Within r²SCAN, In₄GaN₅ in R3m is found to have a density ρ of 6.739 g/cm^3, a mean nearest-neighbour distance of 2.093 Å, a lattice parameter along the a axis of 3.464 Å, a lattice parameter c of 42.61 Å and an average N-site bond length (4 nearest neighbors) of 2.126 Å.
Within GGA-PBEsol, InBN₂ in P4̄m2 is found to have a harmonic mean of the directional hole effective masses of 0.294 mₑ, a Hill shear modulus of 114.5 GPa, an E_Hill of 292.7 GPa, a c11 of 400.1 GPa and a c12 of 73.56 GPa.
Experiment gives Ga4PAs3 (alloy, F-43m) a band gap of 1.72 eV (film, photoluminescence). Ga₄PAs₃ in Pmm2 was studied in HSE, where its calculated energy gap equals 1.64 eV.
Within GGA-PBEsol, LaAuSO2 in P21 (-3.6% biaxial strain in the (001) plane) (remark: without LO-TO splitting) is found to have a highest-frequency Γ mode without LO–TO splitting of 575 cm-1.
ZnCd₃SSe₂Te in P1 was studied in GGA-PBEsol, where its volume equals 27.0 Å³/atom.
Within r²SCAN, Ta₄NbV₂ in Cmmm is found to have a density ρ of 12.90 g/cm^3, a mean nearest-neighbour distance of 2.640 Å, a lattice parameter along the a axis of 5.093 Å, a b lattice parameter of 8.622 Å, a lattice parameter c of 5.384 Å and an average distance from V to its 4 nearest neighbors of 2.525 Å.
NaSrP in F4̄3m was studied in GGA-PBEsol (remark: without LO-TO splitting), where its highest-frequency Γ mode without LO–TO splitting equals 211 cm-1.
Hf2TiMnAl3 in P6mm was studied in LDA+SOC, where its density of states N(E) averaged over approximately E_F ± 0.4 eV equals 0.840 states/eV per atom, its maximum spin magnetic moment on a single atom equals 1.771 μB and its largest single-atom μ_orb (magnitude) equals 0.033 μB.
Within GGA-PBEsol, Cu2InGaS4 in I-4 is found to have a calculated energy gap of 1.63 eV.
Within MACE-MPA-0 (machine-learned potential), InB₂AsSb₂ in P3m1 is found to have a Hill shear modulus of 12.20 GPa, an E_Hill of 33.35 GPa, a c11 of 100.6 GPa, a c12 of 46.52 GPa, a c13 of 17.06 GPa and a c33 of 49.11 GPa.
Within HSE, RaAuSeF in P4/nmm is found to have a formation energy of -1.97 eV/atom.
SrZrSb in I4/mmm was studied in r²SCAN, where its volume equals 29.7 Å³/atom.
TiNbMoAl in P4mm was studied in GGA-PBEsol, where its elastic-constant Debye temperature T_D equals 438.7 K.
Within GGA-PBEsol, HfIn₂Al in I4̄m2 (remark: without LO-TO splitting) is found to have a highest-frequency Γ mode without LO–TO splitting of 221 cm-1.
SnIrF₆ in R3̄ (same cell size and shape as PbIrF₆) was studied in GGA-PBEsol (remark: doubtful), where its spin polarization near E_F equals -74.03 %.
Within r²SCAN, Cs₂TaSCl₅ in I4mm is found to have a lowest zone-centre optic mode frequency (negative when imaginary) of 47.71 cm-1, a relative permittivity ε_r (electronic contribution, averaged over directions) of 3.017, an orientationally averaged refractive index in the long-wavelength limit of 1.737 and an extraordinary minus ordinary refractive index of 0.055.